Computed values

tetragonal Mn2CoCuSb2 in P-4m2 was studied in PBEsol, where its formation energy per atom equals 0.0 eV per atom.

Mo$_{2}$Ta$_{3}$C$_{5}$ in Immm (+2% (100) biaxial strain, out-of-plane dimension fixed) was studied in PBE, where its nearest-neighbor distance averaged over all atoms equals 2.234 Å, its minimum distance from Ta to its nearest neighbors equals 2.228 Å and its longest Ta–neighbour distance in the first coordination sphere equals 2.263 Å.

Within rigid-ion Morse (force field), ilmenite-type SnMgO$_{3}$ (uniaxial [0001] strain of -0.75%) is found to have a strain energy of 0.382 meV atom⁻¹ and a uniaxial normal stress (compression negative) of -1.444 GPa.

ReW$_{3}$Se$_{8}$ in P$\bar{6}$m2 (uniaxial [11$\bar{2}$0] strain of +1.6%) was studied in optB86b-vdW, where its electronic DOS in a window of about ±0.4 eV centered on the Fermi energy equals 0.253 states/eV per atom, its spin polarization P close to the Fermi level equals 11.52 % and its maximum spin magnetic moment on a single atom equals 0.295 μ_B.

Within PBEsol, ZnO in F-43m (+3% biaxial strain in the (111) plane) is found to have an a of 4.612 Å, a crystallographic density D$_{x}$ of 5.520 g cm⁻³, a nearest-neighbor distance averaged over all atoms of 1.988 Å, a minimum distance from Zn to its nearest neighbors of 1.988 Å, a longest Zn–neighbour distance in the first coordination sphere of 2.002 Å and a lattice strain perpendicular to the (111) planes of -2.563 %. Experiment gives unstrained ZnO (zinc-blende, F-43m) a = 4.47 Å. Experiment gives unstrained ZnO (zincite, P63mc) a density of 5.68 g/cm³ (from specific gravity).

InZn$_{3}$ in I4/mmm was studied in AM05, where its volume equals 16 Å³ per atom.

Within PBEsol, Ti$_{2}$SrPbO$_{6}$ in P4mm (under uniaxial strain of +3% in the [110] direction, other dimensions fixed) is found to have a nearest-neighbor distance averaged over all atoms of 2.064 Å, a minimum distance from O to its nearest neighbors of 1.831 Å and a longest O–neighbour distance in the first coordination sphere of 2.112 Å.

Within PBE, sudburyite (PdSb) in P63/mmc is found to have an electronic DOS in a window of about ±0.2 eV centered on the Fermi energy of 0.476 states/eV per atom and an average electron speed at the Fermi level of 7.692 10⁵ m/s.

Within HSE06+D3(BJ)-ATM, ordered Hf$_{0.25}$Zr$_{0.75}$Se$_{2}$ in P$\bar{3}$m1 (+1.6% (0001) biaxial strain, out-of-plane dimension fixed) (remark: doubtful: the step to a band edge, which was taken from another method's bands, may not hold here) is found to have a calculated smallest direct gap of 0.932 eV.

Within PW91, IrPdGe in P4/nmm is found to have an electronic DOS in a window of about ±0.2 eV centered on the Fermi energy of 0.741 states/eV per atom.

ordered Mg$_{0.5}$Zn$_{0.5}$O in Cm (uniaxial [010] strain of +3%) was studied in BLYP, where its average electron effective mass equals 0.27 m_0.

Within PBE, ordered Ge$_{0.2}$Si$_{0.8}$C in R3m is found to have a volume of 11 Å³ per atom.

Within PBEsol, HfSrSb$_{2}$Te$_{2}$ in P4mm (-2.25% (100) biaxial strain, out-of-plane dimension fixed) is found to have a strain energy of 11.46 meV atom⁻¹ and an average in-plane stress (σ$_{xx}$ + σ$_{yy}$)/2 (tensile > 0) of -3.114 GPa.

Within PBE0@PBE, Si2N2O in Cmc21 (+1% biaxial strain in the (001) plane, other dimensions held) is found to have a calculated smallest direct gap of 6.977 eV.

Within PBE, M'-TaYO$_{4}$ (uniaxial [010] strain of -1%) is found to have an a of 5.159 Å, a b of 5.484 Å, a unit cell dimension c of 5.348 Å, a crystallographic density D$_{x}$ of 7.378 g cm⁻³, a nearest-neighbor distance averaged over all atoms of 1.992 Å and a minimum distance from O to its nearest neighbors of 1.885 Å. In experiments on TaYO4 (M' monoclinic, P2/c), the density is 7.55 g/cm³ (lightly doped phosphor). In experiments on TaYO4 (P2/c), a = 5.108 Å (powder XRD, on the paper's own axes).

Bi$_{2}$LaBa$_{3}$ in Immm was studied in RPBE, where its electronic DOS in a window of about ±0.2 eV centered on the Fermi energy equals 0.995 states/eV per atom.